Simulation summary

Ra2AuHg (space group Fm-3m, cubic); isotropic Eliashberg theory in PBEsol; isotropic Eliashberg Tc 1.7 K
B2 ScIr (space group Pm-3m, cubic); isotropic Eliashberg theory in PBEsol; isotropic Eliashberg Tc 0.0 K
CaTi2N3 (space group Immm, orthorhombic); isotropic Eliashberg theory in r2SCAN; isotropic Eliashberg Tc 0.4 K
Be4Al3B4 (space group I4/mmm, tetragonal); isotropic Eliashberg theory in PBEsol; isotropic Eliashberg Tc 1.2 K
MnP-type tungsten phosphide; isotropic Eliashberg theory in PBEsol; isotropic Eliashberg Tc 0.7 K; vs observed: superconducting temperature = 0.84 K (by electrical resistivity, on a single crystal)
Y2AsI2 (space group P-3m1); isotropic Eliashberg theory in PBEsol; isotropic Eliashberg Tc 0.0 K
SrAu4Tl (space group F-43m, cubic); isotropic Eliashberg theory in PBEsol; isotropic Eliashberg Tc 3.8 K
Ta2B (ditantalum boride) (space group I4/m, tetragonal); isotropic Eliashberg theory in PBEsol; isotropic Eliashberg Tc 0.3 K; vs observed: Ta2B (C16 (Al2Cu type), I4/mcm): superconducting temperature = 3.12 K
LiMgPtSb (space group F-43m); isotropic Eliashberg theory in PBEsol; isotropic Eliashberg Tc 0.0 K
SrPt3Ga2 (space group P6/mmm, hexagonal); isotropic Eliashberg theory in PBEsol; isotropic Eliashberg Tc 0.0 K
CuIn (space group P6/mmm, hexagonal); isotropic Eliashberg theory in r2SCAN; isotropic Eliashberg Tc 0.0 K
BaAg2 (space group P6/mmm, hexagonal); isotropic Eliashberg theory in PBEsol; isotropic Eliashberg Tc 0.0 K